MoSSe [Cm, no. 8] by r2SCAN+rVV10 => calculated Eg 0.94 eV; vs measured: MoSSe (Janus 1H monolayer, P3m1): optical gap = 1.75 eV (monolayer, 77 K, photoluminescence)
Ge2Sb2Te5 [Cm] by HSE06@PBE (remark: doubtful) => calculated Eg 0.44 eV; vs measured: Ge2Sb2Te5 (hexagonal): optical gap = 0.5 eV (degenerate p-type, Burstein-Moss shifted)
In5P3As2 [Cm], (010) surface, 8.6 Å film by DFT-PBE => calculated Eg 1.03 eV; vs measured: In5P3As2 (alloy, F-43m): band gap = 0.93 eV (film, 4 K, photoluminescence)
Y₂In₂Sc₄Al₃GaN₁₂ [C2, no. 5] by DFT-PBEsol => calculated Eg 1.56 eV
rutile VO2 [P42/mnm] by BLYP (remark: doubtful) => calculated Eg 0.00 eV; vs measured: VO2 (monoclinic M1, P21/c): band gap = 0.6 eV
(112̄0) Ge₃C surface [R3m, no. 160], slab thickness = 3.6 Å by DFT (LDA) => calculated Eg 0.50 eV
rock-salt BaSe [Fm-3m], (001) surface, 16.4 Å film by HSE06@PBE => calculated Eg 2.69 eV; vs measured: bulk BaSe (Fm-3m): band gap = 3.6 eV
cadmium magnesium zinc oxide CdMg₂Zn₂O₅ [Cm, no. 8] by HSE06@PBE => calculated Eg 2.68 eV
In3NP2 [P3m1], (11-20) surface, 3.9 Å film by HSE06+D3(BJ) => calculated Eg 2.55 eV
TiNbO4, (100) film, about 13 Å thick ({110} on the underlying tetragonal axes), with S for the outermost O by DFT-PBEsol => calculated Eg 0.00 eV
MnFe [Pm-3m], (110) surface, 3.9 Å film by DFT-PBEsol (remark: doubtful) => calculated Eg 0.00 eV
magnesium scandium gallium oxide MgScGaO₄ [R3m, no. 160], (112̄0) facet, slab thickness = 6.6 Å by DFT-PBEsol => calculated Eg 3.26 eV
magnesium copper oxide MgCuO₂ [I4₁/amd, no. 141] by PW91 => calculated Eg 0.00 eV
(110) β-Sn surface, slab thickness = 8.4 Å by WC => calculated Eg 0.00 eV; vs measured: bulk Sn (I41/amd): band gap = 0 eV (a metal, no gap)
TlTaS3 [Pnma] by LAK => calculated Eg 0.97 eV; vs measured: band gap = 0.78 eV (chain structure of edge-sharing double octahedra, powder, optical measurement)
Pt2SeSTe2, sheet by HSE06@PBE => calculated Eg 1.40 eV
(100) SnSi₂Ge₃ surface [I4̄m2, no. 119], H-terminated 4.0 Å slab by DFT-PBEsol => calculated Eg 1.39 eV
(110) zinc-blende SiC surface, H-terminated 7.7 Å slab by DFT-PBE => calculated Eg 2.11 eV; vs measured: bulk SiC (β (cubic, diamond-type), F-43m): band gap = 2.2 eV
(110) ZrNF surface [F4̄3m, no. 216], slab thickness = 7.3 Å by DFT-HSE06 => calculated Eg 4.44 eV
ZrGeO4 [Cmmm], (010) surface, 16.7 Å film by DFT-PBEsol => calculated Eg 0.98 eV
Zr₃Ga₂ intermetallic [P4/mbm, no. 127], (100) facet, slab thickness = 3.6 Å by DFT (LDA) => calculated Eg 0.00 eV
GeSb₂Te₄ [R3̄m, no. 166] by DFT-PBEsol => calculated Eg 0.00 eV
hafnium zirconium sulfide HfZrS₄ [C2/m, no. 12], nanosheet, 2-layer slab by rev-vdW-DF2 => calculated Eg 1.04 eV
mercury titanium selenide Hg₂TiSe₄ [C2, no. 5] by DFT-PBEsol => calculated Eg 0.47 eV
(100) tetragonal ZrO₂ surface, slab thickness = 7.2 Å by HSE03 (remark: doubtful: the cells may differ in a second way, such as a distortion that only some of them made, so their differences needn't come from the stated change) => calculated Eg 4.85 eV; vs measured: bulk ZrO2 (tetragonal, P42/nmc): band gap = 5.8 eV
GaSbSe2Te [R3m], sheet, 2 layers by DFT (LDA) => calculated Eg 0.00 eV
lead tin selenide Pb₂SnSe₃ [P3̄m1, no. 164] by DFT (LDA) => calculated Eg 0.00 eV; vs measured: Pb2SnSe3 (alloy, Fm-3m): band gap = 0.1 eV (film, doped, 2 K, infrared Landau-level magneto-spectroscopy)
WSiC₂ [P4̄m2, no. 115] by DFT-PBEsol => calculated Eg 0.00 eV
(110) diamond cubic Si surface, H-terminated 15.4 Å slab by HSE06@PBE => calculated Eg 1.48 eV; vs measured: bulk Si (Fd-3m): band gap = 1.1 eV (bulk)
SnSb [Pmna], (100) surface, 6.0 Å film by DFT-PBEsol => calculated Eg 0.00 eV; vs measured: bulk SnSb (phase not stated): band gap = 0 eV (a metal, no gap)
GaAlN2 [Pmn21], (100) surface, 9.5 Å film by HSE06@PBE => calculated Eg 3.57 eV
scandium indium nitride ScInN₂ [P4/mmm, no. 123], (110) facet, slab thickness = 4.6 Å by DFT-PBE => calculated Eg 0.00 eV